Calculated properties

[PBE0@PBE] trigonal MgO₄Zn₃ (P3m1), +2.4% equibiaxial strain in (0001): theoretical smallest direct gap = 3.665 eV; vs measured: MgO4Zn3 (alloy, P63mc): band gap 3.83 eV (film, optical absorption)